First-principles data

At the r2SCAN+D3(BJ)-ATM level, TiLi2Cl6 [R-3] shows a hole effective mass (harmonic mean over directions) of 1.484 m₀. According to PET-OMat-S (machine-learned potential), TiRuPdGa [I-4m2] has a lowest zone-centre optic mode frequency (negative when imaginary) of 132.4 1/cm. At the SevenNet-0 (machine-learned potential) level, CoNi2Cu [P4/mmm] (on the lattice of CoPt2Cu) (remark: without LO-TO splitting) shows a highest optical phonon frequency at Γ of 162 1/cm. According to MACE-MPA-0 (machine-learned potential), Mn4Ce4SiGe3 [I4mm] (at 5 gigapascals) has a lowest zone-centre optic mode frequency (negative when imaginary) of 72.13 1/cm. At the r²SCAN level, Ag2AsS3 [Imm2] (-4.5% biaxial strain in the (100) plane, other dimensions held) (remark: doubtful: the average over energy may be far from the value at the Fermi level itself, and can even change the other way) shows a density of states within about 0.2 eV of the Fermi energy of 0.539 states/eV per atom. According to HSE06, Al2B2P3As [P3m1] (+3% shear deformation between [0001] and [11-20]) has a calculated E_g^dir of 0.978 eV, a strain energy of 2.235 meV atom⁻¹ and a shear stress of 1.440 GPa. At the GGA-PBEsol level, PbNi2Ti [Fm-3m] shows a lowest zone-centre optic mode frequency (negative when imaginary) of 111.4 1/cm. At the HSE06 level, chalcopyrite GaCuSe2 (-1.6% uniaxial deformation along [100]) shows a cell length c of 11.18 Å, a density of 5.479 g/cm^3, a mean NN distance of 2.428 Å, a shortest Se–neighbor distance in the first coordination shell of 2.426 Å, a largest Se–ligand distance in the first coordination shell of 2.432 Å and an average transverse strain of 0.586 %. As measured, unstrained GaCuSe2 (chalcopyrite, I-42d) has a density of 5.56 g/cm³. As measured, unstrained GaCuSe2 (I-42d) has a = 5.607, c = 10.99 Å. At the GGA-PBEsol level, AcCsSe2 [R-3m] shows a maximum phonon frequency at Γ (simulation cell) of 143.6 1/cm. At the r2SCAN+SOC level, OsSi4Sb4 [P1] (remark: doubtful: it includes the strain energy of another functional's geometry) shows a formation energy from the elements of 0.06 eV per atom. According to HSE06, SnZrTe4 [I-4] has a calculated E_g^dir of 1.155 eV. According to r²SCAN, Ag3B [P6322] has a density of states within about 0.2 eV of the Fermi energy of 0.138 states/eV per atom.